DFT results

Crystal; Space group; Functional; Remark; Mean atomic volume [Å3/atom]; expt.
MnPdP (manganese palladium phosphide); No. 129; r2SCAN; -; 13; -
CsZnInP2 (cesium zinc indium phosphide); No. 12; PBEsol; -; 27; -
Sc3HfSn2C2; P3m1; PET-MAD-S 1.6 (machine-learned potential); -; 18; -
Sr2ZnGe2OS6; No. 113; SevenNet-0 (machine-learned potential); -; 24; volume = 22.92 Å³/atom (293 K, diffraction)
intermetallic IrAl3; No. 63; PET-MAD-S 1.6 (machine-learned potential); -; 15; -
cubic perovskite SrTiO3; -; r2SCAN; -; 12; volume = 11.91 Å³/atom (diffraction)
MoIr3; P63/mmc; MACE-MPA-0 (machine-learned potential); -; 15; volume = 14.29 Å³/atom (diffraction)
MgCu3S2Te2; No. 5; SevenNet-0 (machine-learned potential); -; 22; -
SrFeO6I; P312; PBEsol; not the ground state; 14; -
intermetallic TaAg3; No. 123; SCAN; -; 17; -
intermetallic AuCu2Ag; No. 123; HSE06; -; 15; -
Co2Ge (cobalt germanide); No. 62; r2SCAN; doubtful; 11; -